Calculated properties

Task: estimate the HSEsol result for rhombohedral Co3CuMoTa (#160).
Answer: calculated band gap 0.00 eV

Q: What does SCAN+rVV10 give for Pb2SeS (P-4m2)?
A: The calculated band gap is 0.39 eV.
In the lab, PbS0.5Se0.5 (alloy, Fm-3m) shows a band gap of 0.33 eV (300 K).

Task: estimate the HSE result for cubic Ag3S4TlZr (#215) (+0.5% (001) biaxial strain).
Answer: calculated band gap 2.87 eV

Task: estimate the SCAN+rVV10 result for monoclinic CdGa4P4Se (#8).
Answer: calculated band gap 1.50 eV

Task: estimate the OFR2 result for orthorhombic As2BIn3N2 (#25).
Answer: calculated band gap 0.00 eV

Task: estimate the GW (G0W0 from HSE06) result for monoclinic HfS3SeTi (#8) (strained +5.4% in shear between [001] and [010]).
Answer: calculated band gap 1.07 eV

Task: estimate the GW (G0W0 from r2SCAN) result for trigonal Cl6MgMn (#149).
Answer: calculated band gap 2.65 eV

Q: What does vdW-DF give for MgCd2SnSe4 (Imm2)?
A: The calculated band gap is 0.00 eV.

Task: estimate the HSE result for BaAg2GeS3Se (P21) (-3% biaxial strain in the (100) plane, other dimensions held).
Answer: calculated band gap 1.57 eV

Task: estimate the GGA-PBEsol result for trigonal Cd2S2TeZn (#156) (uniaxial [1-100] strain of +1.5%).
Answer: calculated band gap 0.00 eV

Task: estimate the r²SCAN result for Hf2NbSnS8 (P2/m) (-1% uniaxial strain along [001]).
Answer: calculated band gap 0.00 eV

Task: estimate the LDA (VWN) result for YGa (Cmcm).
Answer: calculated band gap 0.00 eV

Q: What does HSE06+D3(BJ) give for 1T-niobium disulfide (uniaxial [0001] strain of -1.5%)?
A: The calculated band gap is 0.00 eV.
Experiment gives unstrained NbS2 (P63/mmc) a band gap of 0 eV (a metal, no gap).

Task: estimate the r²SCAN result for Ni3AuSn2 (P63/mmc) (+1.5% biaxial strain in the (0001) plane, other dimensions held).
Answer: calculated band gap 0.00 eV

Task: estimate the HSE result for La2PtSb2 (P63/mmc).
Answer: calculated band gap 0.00 eV

Task: estimate the HSE result for rhombohedral O6Sc2SnZn (#146).
Answer: calculated band gap 4.86 eV

Q: What does CAM-B3LYP give for KAgO2 (C2/m)?
A: The calculated band gap is 5.66 eV.

Q: What does r²SCAN give for In3B2Sb5 (C2/m)?
A: The calculated band gap is 0.00 eV.

Task: estimate the HSE06+D3 result for triclinic C2H6N10S2 (#2) (+0.5% (001) biaxial strain).
Answer: calculated band gap 3.43 eV

Task: estimate the SCAN result for MgAl2Ga (I-4m2) (on the lattice of MgIn2Ga).
Answer: calculated band gap 0.00 eV

Q: What does DFT-LDA give for orthorhombic NiS3Y (#62)?
A: The calculated band gap is 0.00 eV.

Task: estimate the DFT-LDA result for tetragonal Pt2Ta3TiV2 (#107).
Answer: calculated band gap 0.00 eV

Task: estimate the vdW-DF result for hexagonal IrS2Ti6 (#189).
Answer: calculated band gap 0.00 eV

Q: What does vdW-DF2 give for ZrNi5As (P4/mmm)?
A: The calculated band gap is 0.00 eV.